Computed values

Crystal  Symmetry  Functional  Volume [A^3/atom]  measured
C$_3$H$_3$F$_3$NNaO$_3$S  Pnma  r²SCAN+rVV10  11.9  volume 12.63 Å³/atom (173 K, diffraction)
monoclinic Ba$_2$CuSi$_2$O$_7$  -  DFT (r2SCAN)  15.0  Ba2CuSi2O7 (P-421m): volume 15.19 Å³/atom (diffraction)
CdZrF$_6$  Fm$\bar{3}$m  DFT (r2SCAN)  18.9  -
C12H16Cu2N8  Fdd2  r²SCAN+rVV10  9.6  volume 10.24 Å³/atom (296 K, diffraction)
Y$_2$Zn$_2$Al  Cmmm  DFT (r2SCAN)  21.3  -
Mg$_3$Rh$_4$As  I4/mmm  DFT (r2SCAN)  14.3  -
Tb$_4$Ir$_7$Ge$_6$  Im$\bar{3}$m  DFT (r2SCAN)  17.2  -
Sr$_2$Co$_2$P$_2$N  C2/m  DFT (r2SCAN)  17.4  -
RuRb2Cl5F  I4mm  r²SCAN+rVV10  25.5  -
Ru$_2$O$_5$  C2/m  DFT (r2SCAN)  12.4  -
Ti$_4$Ta$_2$Al$_3$N$_3$  C2/c  DFT (r2SCAN)  13.3  -
IrGe4  P3121  DFT (r2SCAN)  17.5  -
Ba3PaTi2O9  P-3m1  DFT (r2SCAN)  14.2  -
KInGeO$_4$  P2$_1$/m  DFT (r2SCAN)  15.6  -
Al$_2$GeO  I$\bar{4}$2d  DFT (r2SCAN)  15.7  -
LiTl2PaTe4  P2/m  r²SCAN+rVV10  32.9  -
ordered Mg$_{0.5}$Hg$_{0.25}$Cd$_{0.25}$S  I$\bar{4}$2m  DFT (r2SCAN)  24.1  -
UPdIn  P$\bar{6}$2m  DFT (r2SCAN)  22.5  -
LaMg$_4$Ga$_3$  P4/mmm  DFT (r2SCAN)  22.6  -
NbCoRhZn  F$\bar{4}$3m  DFT (r2SCAN)  13.9  -
NbNiRu2  P4/mmm  DFT (r2SCAN)  13.7  -
MgHfZr$_2$C  P4/mmm  DFT (r2SCAN)  19.1  -
KCuTeSe$_3$  P2$_1$/m  r²SCAN+rVV10  26.6  -
C14H16Cu2I2N2S  P-1  r²SCAN+rVV10  11.8  -